Calculated properties

Task: estimate the DFT-PBE result for FeCoNi [P3m1, trigonal].
Answer: magnetic moment 1.6 μ_B/atom
Measurements on Fe0.3333Co0.3333Ni0.3333 (alloy, Fm-3m) find a saturation moment per atom of 1.7 μB (5 K, SQUID magnetometry).

Q: What does DFT-PBEsol give for a two-dimensional structure of BiSbTe3?
A: The length of lattice vector a is 4.278 Å, the lattice parameter b is 7.431 Å and the thickness t measured between outermost atomic centres is 7.432 Å.

Q: What does DFT-PBE give for InGa2PSb2 [P3m1]?
A: The length of lattice vector a is 4.329 Å, the c lattice constant is 10.70 Å, the crystal density is 5.058 g cm⁻³, the average nearest-neighbor distance is 2.582 Å and the minimum interatomic distance is 2.386 Å.

Task: estimate the PBE+D3(BJ) result for a two-dimensional structure of SbGaSe2Te [R3m, rhombohedral] (layer count 1).
Answer: cleaving energy 0.5 J m⁻²

Task: estimate the PET-OMat-S (machine-learned potential) result for Se substituting for S in V5S4 [I4/m] (1 in 12).
Answer: energy of substitution 0.7 eV

Task: estimate the DFT-PBEsol result for a Co_Fe center (site 3 of 3) in InFe3O6 [R3, rhombohedral] (sublattice concentration 1/12).
Answer: length of lattice vector a 5.105 Å, c lattice constant 13.76 Å, mean distance between the dopant and its 6 nearest neighbours 1.925 Å and relative variation of the volume per atom -0.822 %

Q: What does optB88-vdW give for a two-dimensional structure of ordered W0.5Mo0.5STe [Pm, monoclinic] (layer count 1)?
A: The DOS within ~0.2 eV of EF is 0.346 states/eV per atom.

Q: What does DFT-PBE give for Sc4C3N [Pm-3m, cubic]?
A: The DOS within ~0.4 eV of EF is 0.583 states/eV per atom.

Task: estimate the SevenNet-0 (machine-learned potential) result for galena (lead(II) sulfide) [Fm-3m, cubic].
Answer: bulk elastic modulus 50 GPa
As measured, PbS (Fm-3m) has a bulk modulus of 59.3 GPa (galena, single crystal, 298 K, from single-crystal elastic constants).

Q: What does DFT (LDA) give for Pt2Ni [P-3m1, trigonal]?
A: The magnetic moment is 0.4 μ_B/atom.

Q: What does DFT-r2SCAN give for CoNiSi2 (100) [P21, monoclinic] (4.4-Å-thick slab)?
A: The calculated band gap Eg is 0.0 eV.

Task: estimate the HSE06@PBE result for CaHgF4 [Cmmm, orthorhombic].
Answer: calculated band gap Eg 4.6 eV